Simulation summary

| Formula | Space group | System | Method | Remark | Result | lab value |
|---|---|---|---|---|---|---|
| hexagonal Ba3SeTe2 | P-6m2, #187 | - | GW (G0W0 from PBE) | - | theoretical band gap Eg 2.82 eV | - |
| monoclinic AlV4InO8 | C2/m, #12 | - | PBE+U | - | net spin moment 0.00 μB per atom | - |
| VSe | P63mc | - | SCAN | - | near-Fermi-level density of states (DOS, window half-width ≈ 0.2 eV) 0.478 states/eV per atom; mean Fermi speed 3.615 10⁵ m/s; spin polarization near the Fermi level 99.99 %; largest local spin magnetic moment μ_spin 2.651 μ_B | - |
| trigonal ordered Cd0.25Zn0.75O | P3m1, #156 | - | hybrid DFT (HSE06) | - | theoretical direct band gap 1.643 eV | Cd0.25Zn0.75O (alloy, P63mc): band gap 2.46 eV (film, near-band-edge luminescence) |
| monoclinic TiWMoZrO8 | Pm, #6 | - | DFT-PBEsol | doubtful | largest local spin magnetic moment μ_spin 1.061 μ_B | - |
| tetragonal ordered Zr0.5Hf0.5O2 | I-4m2, #119 | on the lattice of ZrTiO4 | DFT (LDA) | - | theoretical band gap Eg 4.17 eV | - |
| h-boron nitride | - | +2% uniaxial strain along [11-20], other dimensions held | LDA (VWN) | - | theoretical direct band gap 3.327 eV | BN (hexagonal layered, P63/mmc): smallest direct gap 6.36 eV (film, 300 K, photocurrent excitation spectroscopy) |
| ordered Hf0.5Ti0.5S2 | - | 2D form, on the lattice of HfTiSe4 | hybrid DFT (HSE06) | - | electron affinity χ 5.32 eV | - |
| pyrite-type RuS2 | Pa-3 | -1.5% biaxial strain in the (001) plane | DFT-PBEsol | - | theoretical direct band gap 0.758 eV | unstrained RuS2 (Pa-3): smallest direct gap 1.85 eV |
| orthorhombic diphosphorus triselenide | Pnma, #62 | - | PBE+D3(BJ) | - | electron effective mass m* 0.21 m_0 | - |
| tetragonal lanthanum copper oxyselenide | P4/nmm, #129 | - | hybrid DFT (HSE06) | - | theoretical direct band gap 2.701 eV | band gap 2.82 eV |
| 1T-HfSe2 | P-3m1 | +3% biaxial strain in the (0001) plane | PET-OMat-S+D3(BJ) (machine-learned potential) | - | lowest zone-centre optic mode frequency (negative when imaginary) 85.60 cm-1 | - |
| monoclinic Sn4Ge3Si5 | Cm, #8 | +3% biaxial strain in the (100) plane | DFT-PBEsol | - | mean atomic volume 27.4 Å³/atom | - |
| monoclinic ReMoS2Te2 | Pm, #6 | - | DFT-PBEsol | - | near-Fermi-level density of states (DOS, window half-width ≈ 0.4 eV) 0.224 states/eV per atom | - |
| Ge2Si | P3m1 | - | GFN1-xTB (tight binding) | - | GH 37.92 GPa; isotropic Young's modulus in the Voigt–Reuss–Hill (VRH) scheme 97.11 GPa; elastic constant C11 129.9 GPa; elastic constant C12 49.64 GPa; elastic constant C13 42.82 GPa; elastic constant C33 133.5 GPa | - |
| ZrSiC2 | R3m | - | DFT (r2SCAN) | - | unit-cell edge length a 3.308 Å; unit-cell parameter c 16.90 Å; crystallographic density Dx 4.457 g/cm³; average nearest-neighbor distance ⟨dNN⟩ 1.973 Å; d_min(Zr–first shell) 2.118 Å; maximum first-shell Zr–neighbour separation r_max 2.255 Å | - |
| ScPO4 | I-4 | - | MACE-MPA-0 (machine-learned potential) | without LO-TO splitting | ω_max(Γ) 1044 cm-1 | - |
| tetragonal Y3O4Cl | P4/mmm, #123 | - | DFT-PBEsol | - | mean atomic volume 16.3 Å³/atom | - |
| trigonal Cd3S2Te | P3m1, #156 | -3% biaxial strain in the (0001) plane, other dimensions held | DFT-PBE | - | strain energy per atom 18.33 meV per atom; half-trace of the in-plane stress tensor (compression negative) -3.500 GPa | - |
| alpha-PbO2-type tin dioxide | - | -1.5% uniaxial strain along [100] | DFT (r2SCAN) | without LO-TO splitting | ω_max(Γ) 747 cm-1 | unstrained SnO2 (rutile, P42/mnm): highest zone-centre phonon 776 cm⁻¹ (B2g Raman) |
| B2 CuTi | Pm-3m, #221 | - | AM05 | doubtful | formation energy from the elements -0.02 eV/atom | CuTi (P4/nmm): formation enthalpy -19.2 kJ/mol (powder, high-temperature calorimetry) |
| cubic Al4AsN3 | P-43m, #215 | - | DFT-PBE | doubtful | GH 66.27 GPa; isotropic Young's modulus in the Voigt–Reuss–Hill (VRH) scheme 171.7 GPa; elastic constant C11 203.9 GPa; elastic constant C12 108.2 GPa; elastic constant C44 82.46 GPa; νH 0.296 | - |
| rhombohedral Ti2BiLiO6 | R3, #146 | +3% biaxial strain in the (0001) plane | DFT-PBEsol | - | unit-cell edge length a 5.525 Å; unit-cell parameter c 13.40 Å; crystallographic density Dx 5.733 g/cm³; average nearest-neighbor distance ⟨dNN⟩ 1.943 Å; d_min(O–first shell) 1.861 Å; maximum first-shell O–neighbour separation r_max 2.523 Å | - |
| cubic Fe3Pd | Fm-3m, #225 | - | DFT-PBEsol | - | formation energy from the elements 0.10 eV/atom | - |